Q: What does r²SCAN give for Cd2SnSe3S (Cm) (+2.4% uniaxial strain along [001])?
A: The atomic volume is 29.4 Å^3/atom.

Task: estimate the SevenNet-0 (machine-learned potential) result for NaNCO (R3m).
Answer: atomic volume 14.7 Å^3/atom
When it is measured, the volume is 13.93 Å³/atom (diffraction).

Q: What does SevenNet-0 (machine-learned potential) give for AgZn$_2$GaO$_4$ (Aem2)?
A: The atomic volume is 13.3 Å^3/atom.

Task: estimate the MS2 result for CuCdAlSe$_3$ (Cm).
Answer: atomic volume 23.6 Å^3/atom

Task: estimate the PBEsol result for Ni$_5$PtSi$_3$ (Amm2) (remark: doubtful: it relaxed to a cell whose proportions differ from the given one's by over 8%).
Answer: atomic volume 11.6 Å^3/atom

Task: estimate the PET-OMat-S (machine-learned potential) result for Ga$_2$AlN$_2$P (P3m1).
Answer: atomic volume 14.1 Å^3/atom

Task: estimate the PET-OMAD-S (machine-learned potential) result for SrCaN$_4$ (C2) (at 8 GPa).
Answer: atomic volume 12.5 Å^3/atom

Q: What does WC give for wurtzite magnesium telluride (P6$_3$mc)?
A: The atomic volume is 33.3 Å^3/atom.
In the lab, MgTe (P63mc) shows a volume of 32.42 Å³/atom (diffraction).

Task: estimate the r²SCAN result for Sc6Sb4SeS (C2).
Answer: atomic volume 23.4 Å^3/atom

Task: estimate the r²SCAN result for MgMo5S8 (F-43m).
Answer: atomic volume 18.5 Å^3/atom

Q: What does PBEsol+D3(BJ) give for SnZnTe2 (P3m1)?
A: The atomic volume is 30.2 Å^3/atom.

Task: estimate the PBEsol result for V$_4$Cr (R$\bar{3}$m) (-3% uniaxial strain along [0001]).
Answer: atomic volume 12.6 Å^3/atom

Q: What does LDA give for Ga$_2$AlN$_3$ (Cm) (Cm order with 44% unlike pairs)?
A: The atomic volume is 10.9 Å^3/atom.

Q: What does MACE-MPA-0 (machine-learned potential) give for FePtO$_3$ (R$\bar{3}$) (remark: not the ground state)?
A: The atomic volume is 11.6 Å^3/atom.

Q: What does SevenNet-0 (machine-learned potential) give for Fe$_5$Co (P2/m)?
A: The atomic volume is 11.3 Å^3/atom.

Task: estimate the r²SCAN result for CaBi2ZrO6 (R3).
Answer: atomic volume 15.1 Å^3/atom

Task: estimate the PET-MAD-S 1.6 (machine-learned potential) result for Sr$_4$CaZn (P4/mmm) (-1.2% biaxial strain in the (001) plane).
Answer: atomic volume 43.7 Å^3/atom

Q: What does PBEsol give for NaAg$_2$PS$_4$ (I$\bar{4}$2m)?
A: The atomic volume is 21.7 Å^3/atom.

Task: estimate the r²SCAN result for PbSn2S3 (P-3m1).
Answer: atomic volume 25.2 Å^3/atom

Task: estimate the WC result for MgCu2SnTe4 (I-42m).
Answer: atomic volume 29.7 Å^3/atom

Q: What does PBEsol give for InSb$_4$Al$_2$N$_7$ (R3m)?
A: The atomic volume is 15.3 Å^3/atom.

Task: estimate the PET-OMat-S (machine-learned potential) result for Sc$_4$FeCo (P4/mmm).
Answer: atomic volume 18.9 Å^3/atom

Task: estimate the rVV10 result for C12H24P2Te2 (P-1) (remark: doubtful: the cells may differ in a second way, such as a distortion that only some of them made, so their differences needn't come from the stated change).
Answer: atomic volume 10.1 Å^3/atom

Task: estimate the WC result for ScSiIO6 (P312).
Answer: atomic volume 10.8 Å^3/atom